{"compound": "α-cristobalite SiO₂", "system": "P = 12 GPa", "measured": "SiO2 (P41212) at ambient pressure: volume = 14.11 Å³/atom (10 K, diffraction)", "method": "PBEsol", "volume [Å3/atom]": 10}
{"compound": "Ru2GeSi", "space_group": "P4/mmm", "method": "PBEsol", "DOS within ~0.2 eV of E_F [states/eV per atom]": 0.167}
{"compound": "SnGeS4", "space_group": "P-3m1", "method": "rev-vdW-DF2", "hole conductivity effective mass (directional harmonic mean) [m₀]": 0.916}
{"compound": "In2SiGeO7", "space_group": "Cm", "system": "on the lattice of Y2SiGeO7", "method": "PBEsol", "effective mass of electrons [m₀]": 0.26}
{"compound": "InGa₃P₄", "space_group": "#8", "method": "PBE", "volume [Å3/atom]": 22}
{"compound": "Sn2ZnSe3", "space_group": "I4/mmm", "method": "rev-vdW-DF2", "calculated density [g/cm3]": 5.927, "avg. NN distance r_NN [Å]": 2.655, "a [Å]": 4.195, "c lattice constant [Å]": 17.19, "average distance from the Sn site to its 6 nearest neighbors [Å]": 2.993}
{"compound": "Mn", "space_group": "Fm-3m", "method": "PW91", "DOS within ~0.2 eV of E_F [states/eV per atom]": 1.450, "Fermi-surface average of v_F [10⁵ m/s]": 4.124}
{"compound": "Cu2ZnSnS4", "space_group": "Pmn21", "measured": "Cu2ZnSnS4 (kesterite, I-4): density = 4.6 g/cm³ (X-ray density from cell and atomic weights, approximate)", "method": "PBE", "calculated density [g/cm3]": 4.459, "avg. NN distance r_NN [Å]": 2.339, "a [Å]": 7.693, "lattice constant b [Å]": 6.686, "c lattice constant [Å]": 6.363, "minimum distance from Sn to any other atom [Å]": 2.459}
{"compound": "Hf₄NbC₅", "space_group": "#139", "method": "MS2", "remark": "doubtful: it includes the strain energy of another functional's geometry", "formation energy from the elements [eV atom⁻¹]": -0.9}
{"compound": "Cs₃TiF₇", "space_group": "#127", "system": "biaxial ε_∥ = +2.4%, (001) plane", "method": "PBE", "perpendicular strain ε_⊥ along the (001) normal [%]": -1.971}
{"compound": "InGa₃Se₄", "space_group": "#8", "system": "biaxial ε_∥ = -1.6%, (100) plane", "method": "r2SCAN+D3(BJ)", "hole conductivity effective mass (directional harmonic mean) [m₀]": 0.322, "elastic strain energy [meV/atom]": 4.877, "direction-averaged in-plane stress σ_ip (positive for tension) [GPa]": -1.891}
{"compound": "InNbS₄", "space_group": "#166", "system": "P = 10 GPa", "method": "PBEsol", "ΔV/V_0 [%]": -9.559}